Calculated properties

compound; symmetry; system; method; volume [Å³ per atom]; observed
Cd3Hg2Zn3S8; P3m1; -3% biaxial strain in the (0001) plane; Stillinger-Weber (force field); 22.0; -
La₂Al₂Se₃S; Cm, no. 8; -; PET-OMat-S+D3(BJ) (machine-learned potential); 23.5; -
L12 Pt₃In; -; +1.6% (111) biaxial strain; HISS; 16.1; unstrained Pt3In (Pm-3m): volume = 15.86 Å³/atom (diffraction)
ZnSnP₂; P4̄m2, no. 115; +2% (001) biaxial strain; DFT-r2SCAN; 23.0; -